formula, symmetry, case, functional, remark, mean atomic volume [Å^3/atom], lab value
CuNaSe, #67, +1% (001) biaxial strain, r2SCAN meta-GGA, doubtful: it relaxed to a cell whose proportions differ from the given one's by over 8%, 25, unstrained CuNaSe (P4/nmm): volume 19.11 Å³/atom (diffraction)
Ir3RhAl4, P2/m, -, r2SCAN meta-GGA, -, 14, -
O (oxygen), #63, -, DFT-LDA, doubtful: it relaxed to a cell whose proportions differ from the given one's by over 8%, 10, -
Mo₂S₈TaZr, #25, -, r2SCAN+rVV10, -, 19, -
Bi₂GeO₅, #36, +2% (100) biaxial strain, PET-OMAD-S (machine-learned potential), -, 15, unstrained Bi2GeO5 (Cmc21): volume 14.46 Å³/atom (diffraction)
VNi2Ga, P4/mmm, -, DFT (PBEsol), -, 12, VNi2Ga (Fm-3m): volume 12.23 Å³/atom (diffraction)
GaY, #63, "ε_[100] = +1%, uniaxial", r2SCAN meta-GGA, -, 24, unstrained GaY (Cmcm): volume 23.79 Å³/atom (diffraction)
Au₄In₃Sb₂Sn₃, #160, -0.5% (0001) biaxial strain, r2SCAN meta-GGA, -, 25, -
AlCdCsP₂, #12, -, DFT (PBEsol), -, 28, -
AuBi₂LiSe₄, #10, -, PET-OMat-S (machine-learned potential), -, 25, -
NTaW, #129, -, MACE-MPA-0 (machine-learned potential), -, 12, -
Ga₂S₂Te, #109, -2% (110) biaxial strain, HSE06 hybrid DFT, -, 25, -